DFT results

According to B3PW91, tetragonal Cs₂TeO₂F₄ in I4/mmm (under an applied pressure of 2 GPa) has a calculated smallest direct gap of 5.622 eV.

According to DD-r2SCANH, monoclinic C₂₄H₁₆S₂ in P2₁/c (under an applied pressure of 1 GPa) has a calculated smallest direct gap of 3.223 eV.

According to HSE06 hybrid DFT, monoclinic Pb₂Sn₂MgCdSe₆ in C2 has a calculated smallest direct gap of 0.918 eV.

According to PBE0@PBE, SnSi7 in P-4m2 has a calculated smallest direct gap of 1.469 eV.

According to HSE06 hybrid DFT, rhombohedral NbVRu₃Ge₂ in R3m has a calculated smallest direct gap of 1.440 eV.

According to DFT-LDA, cubic argon in Fm3̄m (under an applied pressure of 2 GPa) has a calculated smallest direct gap of 8.349 eV. Measurements on Ar (solid, Fm-3m) at ambient pressure find a band gap of 14.16 eV.

At the HSE06 hybrid DFT level, BaCa3Se4 in Cmmm (on the lattice of BaCa3S4) shows a calculated smallest direct gap of 2.569 eV, a shear modulus (Hill average) of 37.48 GPa, a Young's modulus (Hill average) of 96.37 GPa, a Poisson's ratio (Hill average) of 0.286, a longitudinal speed of sound in a polycrystal of 5.184 km/s and a transverse speed of sound in a polycrystal of 2.840 km/s.

At the DFT-LDA level, monoclinic Na₂MgSnSSe₃ in Cm shows a calculated smallest direct gap of 0.994 eV.

At the DFT (PBEsol) level, monoclinic Sr₂Ca₂MgCdP₄ in Cm (ε_[100] = -1%, uniaxial) shows a calculated smallest direct gap of 1.285 eV.

According to HSE06 hybrid DFT, monoclinic K₃Ag₂AuAs₂ in C2/m (+2.4% biaxial strain in (001), no Poisson relaxation) has a calculated smallest direct gap of 1.700 eV.

At the RS-DDH level, scheelite-type yttrium vanadate in I4₁/a ((100) biaxial strain, ε = -2.4%) shows a calculated smallest direct gap of 4.708 eV. In the lab, unstrained YVO4 (zircon, I41/amd) shows a band gap of 3.8 eV (single crystal, optical absorption and reflectance).

At the RS-DDH level, triclinic C₆H₄F₄Br₂P₂ in P1̄ (under an applied pressure of 4.5 GPa) shows a calculated smallest direct gap of 4.548 eV.